DFT results

Task: estimate the r2SCAN result for Ba substituting for Na in NaC in Immm (1 in 16).
Answer: a-axis lattice constant 4.187 Å, b 5.402 Å, c 6.467 Å, average distance from the dopant site to its 6 nearest neighbors 2.859 Å and per-atom volume change ΔV/V0 3.963 %

Q: What does rMS-RPBEl give for NaAlSe2 in C2/c?
A: The calculated largest gap near EF is 3.350 eV and the calculated gap between the highest occupied and lowest unoccupied levels is 3.350 eV.

Task: estimate the HSE06 result for SrN6 in Fddd.
Answer: a-axis lattice constant 6.118 Å, b 11.58 Å, c 12.03 Å, volumetric mass density 2.675 g cm⁻³, average nearest-neighbor distance 1.384 Å and minimum nearest-neighbour distance 1.164 Å
When it is measured, a = 6.12, b = 11.546, c = 11.826 Å (single crystal, single-crystal X-ray diffraction, on the paper's own axes) and the density is 2.73 g/cm³.

Q: What does PET-MAD-S 1.6 (machine-learned potential) give for SnAuSr in Cmcm (remark: doubtful: it relaxed to a cell whose proportions differ from the given one's by over 8%)?
A: The average volume per atom is 28.5 Å³ per atom.
In the lab, SnAuSr (Pnma) shows a volume of 25.91 Å³/atom (diffraction).